DFT results

## NbNi [P4/nmm]
PBEsol results
C13: 163.7 GPa
C33: 307.6 GPa
C44: 89.64 GPa
νH: 0.392

## 1T-HfS₂
PBE0 results
calculated minimum vertical band gap: 3.598 eV

## InLu₂La [P4/mmm, tetragonal]
PBEsol+SOC results
electronic DOS in a window of about ±0.2 eV centered on the Fermi energy: 0.905 states/eV per atom

## MgZr₂ [I4/mmm, tetragonal]
r2SCAN results
volume: 23 Å³/atom

## Ca₄SrO₅ [C2/m, monoclinic], -0.8% (001) biaxial strain
PBEsol results
lowest zone-center optical phonon frequency (negative if imaginary): 132.2 cm-1
ε∞ (isotropic average): 3.872
directionally averaged long-wavelength refractive index: 1.968

## AlIrOsHf [F4̄3m, cubic]
HLE17 results
calculated E_gap: 0.0 eV

## CuPdSr₂ [R3m, rhombohedral], -3% (112̄0) biaxial strain
r2SCAN results
remark: without LO-TO splitting
ω_max(Γ): 202 cm-1

## BiLi₄Cs₂Sb [Pmm2, orthorhombic]
LDA results
remark: doubtful
directional harmonic mean hole mass ⟨1/mh*⟩⁻¹: 0.254 m₀

## HgMn₂Mg₃Se₆ [P3m1, trigonal], in the Mg₃Mn₂HgS₆ lattice
r2SCAN results
total magnetic moment per atom: 0.8 μB/atom

## MgRb₂I₃Cl [Immm, orthorhombic]
AK13 results
conduction-band effective mass: 0.71 m₀

## Ba2Ca2SiGeO8 [Pm]
r2SCAN results
E_form: -3.0 eV atom⁻¹

## In₃Zn₃Ag₃Ti₂Zr [Cmm2, orthorhombic]
MACE-MPA-0 (machine-learned potential) results
speed of sound (shear waves, polycrystal): 1.910 km/s
Debye temperature ΘD from the average sound velocity: 242.7 K

## SnCaCl₄ [C2/m, monoclinic]
HSEsol results
calculated E_gap: 3.7 eV

## AlGaInP₃ [P3m1, trigonal], +1.5% (0001) biaxial strain
GFN1-xTB (tight binding) results
volume: 24 Å³/atom

## Cu2GaAlSe2S2 [P1]
WC results
calculated E_gap: 1.0 eV

## BiPTe₂Br₂ [Pm, monoclinic]
HSE06+D3(BJ) results
calculated E_gap: 0.9 eV

## Mg2SiGeSe6 [R3]
LAK results
calculated minimum vertical band gap: 1.074 eV

## hexagonal Sb2Te [P-3m1]
rVV10 results
remark: without LO-TO splitting
ω_max(Γ): 162 cm-1
experimental value: Sb2Te (P-3m1): highest zone-centre phonon = 162 cm⁻¹ (film, Raman at room temperature)

## In₅As₄Sb [I4̄m2, tetragonal]
SCAN results
calculated E_gap: 0.0 eV

## Na2MgCl4 [Cmmm]
r2SCAN+D3(BJ) results
remark: without LO-TO splitting
ω_max(Γ): 308 cm-1

## AgNi₄Sc [F4̄3m, cubic]
r2SCAN results
calculated E_gap: 0.0 eV

## Al₃InPAs₃ [Pmm2, orthorhombic], pressure: 4 GPa
HSE12s results
calculated E_gap: 1.8 eV

## Sr₃AsFBr₂ [P4/mmm, tetragonal]
PET-MAD-S 1.6 (machine-learned potential) results
bulk modulus B0: 32 GPa

## NiRhSi₄ [R3̄m, rhombohedral]
OFR2 results
electronic DOS in a window of about ±0.2 eV centered on the Fermi energy: 0.181 states/eV per atom

## Ag₃PtTa₂ [R3̄m, rhombohedral]
LDA results
electronic DOS in a window of about ±0.2 eV centered on the Fermi energy: 1.334 states/eV per atom

## Cu₂AgTi [Fm3̄m, cubic]
r2SCAN results
crystallographic density Dx: 8.400 g/cm^3
average nearest-neighbor distance ⟨dNN⟩: 2.628 Å
a-axis lattice constant: 6.070 Å
mean distance d_avg of the 12 nearest atoms from the Ag site: 2.764 Å

## In2B2AsSb3 [P-4m2]
MS1 results
electronic DOS in a window of about ±0.2 eV centered on the Fermi energy: 0.066 states/eV per atom

## Mg₄SeTe₃ [P4̄m2, tetragonal]
r2SCAN results
crystallographic density Dx: 3.654 g/cm^3
average nearest-neighbor distance ⟨dNN⟩: 2.724 Å
a-axis lattice constant: 4.490 Å
length of lattice vector c: 12.60 Å
mean distance d_avg of the 4 nearest atoms from the Mg site: 2.744 Å

## B2 AlNi [Pm3̄m, cubic]
rVV10+SOC results
electronic DOS in a window of about ±0.2 eV centered on the Fermi energy: 0.434 states/eV per atom
mean Fermi velocity ⟨vF⟩: 6.775 10⁵ m/s

## Ga₃Co₄Ge [P4/mmm, tetragonal], -0.5% axial strain in the [110] direction
HSE06 results
total magnetic moment per atom: 0.4 μB/atom

## luzonite-type Ga₃InN₄
RPA@r2SCAN results
enthalpy of mixing ΔH_mix from the F4̄3m end members GaN and InN: 47.95 meV/atom

## InAlO₂ [I4mm, tetragonal]
r2SCAN+D4 results
E_form: -2.1 eV atom⁻¹